Calculated properties

CrPdGe in P-62m; DFT-r2SCAN; cell volume per atom 15.5 Å³ per atom
tetragonal Li5Ba4B30 in No. 83; DFT-r2SCAN; cell volume per atom 10.1 Å³ per atom
monoclinic PtTiSF6 in No. 5; r2SCAN+U+rVV10; cell volume per atom 13.9 Å³ per atom
Mn2MoO6 in P2/c; r2SCAN+U; cell volume per atom 11.4 Å³ per atom
monoclinic CsAgI2 in No. 15; DFT-r2SCAN; cell volume per atom 44.6 Å³ per atom
Heusler Co2TaAl; DFT-PBEsol; cell volume per atom 12.8 Å³ per atom
hexagonal SrAgAs in No. 194; r2SCAN+rVV10; cell volume per atom 24.4 Å³ per atom; vs lab value: volume 24.55 Å³/atom (diffraction)
tetragonal La2GeTe4 in No. 115, no spin; r2SCAN+rVV10; cell volume per atom 32.0 Å³ per atom
rhombohedral K2Pd3Ge in No. 166; r2SCAN-L; cell volume per atom 20.2 Å³ per atom
monoclinic TaSe in No. 11; r2SCAN+rVV10; cell volume per atom 20.5 Å³ per atom
Rb2TiSe2S in P-1; r2SCAN+rVV10; cell volume per atom 33.3 Å³ per atom
Ni2TaSi in Pnma; DFT-r2SCAN; cell volume per atom 12.6 Å³ per atom
tetragonal NiZrSnO6 in No. 102; r2SCAN+U+rVV10; cell volume per atom 11.1 Å³ per atom
orthorhombic Mg2HfO4 in No. 74, no spin; DFT-r2SCAN; cell volume per atom 11.7 Å³ per atom
monoclinic MgSc3GeN5 in No. 6; DFT-r2SCAN; cell volume per atom 11.6 Å³ per atom
cubic CsCuTe4 in No. 198; r2SCAN+rVV10; cell volume per atom 41.6 Å³ per atom
MnSb in F-43m; DFT-r2SCAN; cell volume per atom 29.8 Å³ per atom; vs lab value: MnSb (P63/mmc): volume 21.42 Å³/atom (diffraction)
cubic LiBC in No. 216; DFT-r2SCAN; cell volume per atom 6.3 Å³ per atom
Mg2Ta2O5 in P-1; DFT-r2SCAN; cell volume per atom 11.2 Å³ per atom
monoclinic Fe3GaO6 in No. 12; r2SCAN+U; cell volume per atom 10.9 Å³ per atom
Co2Pd6B in P-3m1; DFT-r2SCAN; cell volume per atom 13.8 Å³ per atom
YIn3O6 in P6/mmm; DFT-r2SCAN; cell volume per atom 13.6 Å³ per atom
rhombohedral MnCo2Ga4 in No. 166; DFT-r2SCAN; cell volume per atom 13.3 Å³ per atom
tetragonal La6VN in No. 129; DFT-r2SCAN; cell volume per atom 31.2 Å³ per atom
rock-salt SnSb in No. 225; r2SCAN+rVV10; cell volume per atom 28.4 Å³ per atom; vs lab value: volume 28.79 Å³/atom (diffraction)
HfTaN3 in Ibca; DFT-r2SCAN; cell volume per atom 12.1 Å³ per atom
monoclinic YNiNbO5 in No. 15; r2SCAN+U; cell volume per atom 11.6 Å³ per atom
tetragonal SnSF2 in No. 129; r2SCAN+rVV10; cell volume per atom 20.1 Å³ per atom
cubic Cu8Si in No. 216; DFT-r2SCAN; cell volume per atom 11.6 Å³ per atom
trigonal Fe7Ir2 in No. 164; DFT-r2SCAN; cell volume per atom 12.6 Å³ per atom
orthorhombic CrVF8 in No. 63; r2SCAN+U+rVV10; cell volume per atom 12.8 Å³ per atom
Cu2GaAlS4 in I-42m; DFT-r2SCAN; cell volume per atom 18.4 Å³ per atom